Simulation summary

D019 Co3Nb by r2SCAN → volume 12 Å³ per atom
Li-Mg-Pb compound LiMgPb2 in P4/mmm by r2SCAN → volume 24 Å³ per atom
cesium nickel hafnium sulfide (CsNiHfS3) in P-1 by r2SCAN → volume 24 Å³ per atom
Ba4Ag in P4/nbm by r2SCAN → volume 54 Å³ per atom
scandium hafnium nickel silicide (ScHfNiSi2) in C2/m by r2SCAN → volume 16 Å³ per atom
W-Mn-Pd compound WMnPd14 in P4/mmm by r2SCAN → volume 15 Å³ per atom
PaO2HSe in P21/m by r2SCAN → volume 14 Å³ per atom
Cu2DyGdO2Se2 in P4mm by r2SCAN → volume 16 Å³ per atom
barium calcium molybdenum nitride (BaCa2MoN4) in Pmn21 by r2SCAN → volume 18 Å³ per atom
In in R-3m by r2SCAN → volume 27 Å³ per atom [measured: In (I4/mmm): volume = 26.14 Å³/atom (diffraction)]
La12YCo7 in R-3 by r2SCAN → volume 29 Å³ per atom
RhSBr in C2/m by r²SCAN+rVV10 → volume 21 Å³ per atom
Ba-Rh-Ga compound BaRh2Ga9 in P6/mmm by r2SCAN → volume 19 Å³ per atom
rubidium thallium fluoride (RbTlF2) in Pmc21 by r2SCAN → volume 22 Å³ per atom
NaLaPd2In4 in Amm2 by r2SCAN → volume 23 Å³ per atom
Ti4VPd in C2/m by r2SCAN → volume 16 Å³ per atom